Simulation summary

Within r²SCAN, CuHg2GaSe3S in Cc is found to have an energy of formation of -0.4 eV/atom.

Within HSE06+BSE, thallium manganese trifluoride in Pm-3m is found to have a binding energy of the lowest direct exciton of 0.857 eV and a refractive index at 589 nm with excitons of 1.787.

LuAsO3 in R3m was studied in HSE, where its energy of formation equals -2.5 eV/atom.

Within LDA, Fe2PtAl3 in P4/mmm ([100] axis strained uniaxially by -2%) is found to have a net moment of 0.1 μB/atom.

W4AuGeC2 in P-6m2 was studied in GGA-PBEsol, where its bulk modulus equals 258 GPa.

Within BEEF-vdW, rhenium(VI) chloride in P-31m is found to have a volume of 29 Å³/atom.

Within GGA-PBEsol, NaBa2O6Br in Fm-3m is found to have a bulk modulus of 90 GPa.

Within LDA, NbW2Se2Te4 in P3m1 (remark: doubtful: it includes the strain energy of another functional's geometry) is found to have an energy of formation of -0.4 eV/atom.

C4Br4S3 in P-1 was studied in GLLB-SC (remark: doubtful), where its mean electron mass equals 2.00 m_e.

Within GGA-PBEsol, Nb2CN in P-3m1 is found to have a density of states within about 0.4 eV of the Fermi level of 0.396 states/eV per atom.

AgAuS in C2/c was studied in r2SCAN+D3(BJ), where its mean electron mass equals 0.13 m_e.

Os3Ge in P63/mmc was studied in LDA, where its energy of formation equals 0.5 eV/atom.

double perovskite cesium sodium scandium chloride was studied in r²SCAN (remark: doubtful), where its hole mass (harmonic mean over directions) equals 1.776 m_e.

Within GGA-PBEsol, Ni6AgAuZn4 in I4/mmm is found to have an elastic constant C33 of 190.3 GPa, an elastic constant C44 of 116.1 GPa, a Poisson's ratio (Hill average) of 0.351, a longitudinal speed of sound in a polycrystal of 4.923 km/s, a transverse speed of sound in a polycrystal of 2.361 km/s and an elastic Debye temperature of 343.9 K.

Within LDA, ordered In0.5Ga0.5As0.25Sb0.75 in R-3m ([0001] axis strained uniaxially by -1.5%) (remark: doubtful) is found to have a density of states within about 0.2 eV of the Fermi level of 0.595 states/eV per atom.

Within PET-OMat-S (machine-learned potential), LiMnZrS4 in Imma (remark: doubtful: it relaxed to a cell whose proportions differ from the given one's by over 8%) is found to have a shear modulus (Hill average) of 20.40 GPa, a Young's modulus (Hill average) of 53.82 GPa, a Poisson's ratio (Hill average) of 0.319, a longitudinal speed of sound in a polycrystal of 4.851 km/s, a transverse speed of sound in a polycrystal of 2.501 km/s and an elastic Debye temperature of 304.8 K.

Within r²SCAN, Sc4IrCo3 in P4/mmm (remark: doubtful: the average over energy may be far from the value at the Fermi level itself, and can even change the other way) is found to have a density of states within about 0.2 eV of the Fermi level of 0.376 states/eV per atom.

Within LDA, ordered In0.5Ga0.5P0.25As0.75 in Cmm2 (P1-ordered, unlike-pair fraction 67%) (remark: doubtful: it includes the strain energy of another functional's geometry) is found to have an energy relative to the Cmm2 order of -0.088 meV/atom.

Within rVV10, Ge2H7N3O2 in P-1 (remark: without LO-TO splitting) is found to have a top optical phonon of 3189 cm-1.

Within GGA-PBEsol, strontium dioxide in Pnma (pressurized to 10 GPa) is found to have a volume of 13 Å³/atom. Experimentally, SrO2 (I4/mmm) at ambient pressure has a volume of 13.76 Å³/atom (diffraction).

Heusler MnCo2Sn (+1.5% biaxial strain parallel to (111), zero out-of-plane strain) was studied in GGA-PBEsol, where its mean distance to the nearest neighbour equals 2.551 Å, its shortest distance from Co to its first shell of neighbours equals 2.548 Å and its longest distance from Co to its first shell of neighbours equals 2.591 Å.

Within HSE, Ag2HfSeO6 in Fm-3m (remark: doubtful: two programs disagree under PBEsol) is found to have a computed band gap of 3.3 eV.

Within PET-OMat-S (machine-learned potential), PdCu2Sn4 in R-3m (remark: without LO-TO splitting) is found to have a top optical phonon of 191 cm-1.

MgZnGe in P63/mmc was studied in HSE (remark: without LO-TO splitting), where its top optical phonon equals 251 cm-1.